DFT-PBEsol predicts that monoclinic Rb2AuCuSe2 (C2/m, No. 12) has an elastic Debye temperature of 122.8 K.
PET-OMat-S (machine-learned potential) predicts that TaNbGe (P-62m) has a volume of 17 Å³/atom.
hybrid DFT (HSE06) predicts that orthorhombic TiRuNi3Al3 (Amm2, No. 38) has a density of states within about 0.2 eV of the Fermi level of 0.364 states/eV per atom.
hybrid DFT (HSE06) predicts that Ni3Sb (Pm-3m) has a volume of 12 Å³/atom. Experiment gives Ni3Sb (Pmmn) a volume of 13.02 Å³/atom (diffraction).
vdW-DF2 predicts that Hf5TaVC3 (P3m1) (at 3 GPa) has a density of states within about 0.2 eV of the Fermi level of 0.620 states/eV per atom, a spin polarisation near the Fermi level of -7.25 % and a largest spin moment on one atom of 0.905 μB.
PET-OMat-S (machine-learned potential) predicts that tetragonal V5Ru4Ni (P4/mmm, No. 123) has a bulk modulus of 223 GPa.
r²SCAN+D4 gives guanajuatite (bismuth selenide) a calculated smallest direct gap of 1.274 eV. In experiments on Bi2Se3 (tetradymite, R-3m), the band gap is 0.27 eV (298 K).
hybrid DFT (HSE06) gives MgY (Pm-3m) (on the lattice of MgLa) a density of states within about 0.2 eV of the Fermi level of 0.925 states/eV per atom, a mean Fermi velocity of 4.205 10⁵ m/s, a shear modulus (Hill average) of 21.42 GPa, a Young's modulus (Hill average) of 50.60 GPa, an elastic constant C11 of 39.90 GPa and an elastic constant C12 of 19.73 GPa. In the lab, unstrained MgY (Pm-3m) shows a shear modulus of 26.8 GPa (Voigt average from measured stiffnesses), a C11 of 53.3 GPa and a C12 of 36.4 GPa.
OFR2 predicts that HfTiCu (P4/nmm) (-1.5% biaxial strain in the (110) plane) has a density of states within about 0.2 eV of the Fermi level of 0.574 states/eV per atom.
rev-vdW-DF2 predicts that Ga2TeS (P3m1) (P3m1 order with 17% unlike pairs) has an energy of formation of -0.5 eV/atom.
r²SCAN+D3(BJ) gives trigonal WMo3S7Se (P3m1, No. 156) a density of 5.890 g/cm³, a mean distance to the nearest neighbour of 2.412 Å, a lattice constant a of 3.184 Å, a lattice constant c of 24.89 Å and a mean distance from the W site to its 6 nearest neighbours of 2.408 Å.
DFT (r2SCAN) gives rhombohedral Gd2Rh3Al (R-3m, No. 166) (remark: without LO-TO splitting) a top optical phonon of 361 cm-1.
r²SCAN+rVV10 gives orthorhombic Hf6Co4Cu5Au (Amm2, No. 38) (under uniaxial strain of -0.8% in the [001] direction) a volume of 15 Å³/atom.
GLLB-SC predicts that tetragonal OCl2 (I4_1/amd, No. 141) (at a pressure of 0.5 GPa) (remark: doubtful) has a hole mass (harmonic mean over directions) of 4.307 m_e.
EAM (force field) gives orthorhombic Zr2TiCo3Cu6 (Fmmm, No. 69) (biaxial ε∥ = +0.8%, (001) plane) (remark: doubtful: it relaxed to a cell whose proportions differ from the given one's by over 8%) an energy relative to the unstrained cell of 1.162 meV/atom and a mean in-plane stress, positive in tension of 1.751 GPa.
RPA@PBEsol predicts that tetragonal MnCoTiSi2 (I-4m2, No. 119) (remark: doubtful: it includes the strain energy of another functional's geometry) has an energy of formation of -0.4 eV/atom.